Calculated properties

Q: What does DFT (PBEsol) give for Mn2FeCo (P4mm) (-1.5% (110) biaxial strain)?
A: The computed band gap is 0.00 eV.

Q: What does DFT (PBE) give for ordered Ca0.5Ba0.5SnO3 (P4/mmm) (lattice fixed to that of CaBaTi2O6)?
A: The computed band gap is 2.42 eV.

Task: estimate the DFT (PBEsol) result for LiCaSb (P4/nmm) (ε_biax = +3% in the (001) plane, all other strains zero).
Answer: computed band gap 0.85 eV

Task: estimate the HSE06 hybrid DFT result for a two-dimensional (2D) nanosheet of As2SeS2 (isotropic in-plane strain of -2%).
Answer: computed band gap 2.83 eV

Task: estimate the HSE06 hybrid DFT result for α-BiB3O6 (C2) (-2.4% [001] uniaxial strain).
Answer: computed band gap 5.22 eV
Measurements on unstrained BiB3O6 (C2) find a band gap of 4.55 eV (single crystal).

Task: estimate the SCAN result for Ga4Al2P3Sb3 (Pm).
Answer: computed band gap 0.00 eV

Q: What does B3LYP give for ordered CdS0.75Se0.25 (P3m1) (-1.5% (0001) biaxial strain)?
A: The computed band gap is 1.84 eV.

Q: What does rSCAN give for antifluorite Na2S (Fm-3m)?
A: The computed band gap is 2.92 eV.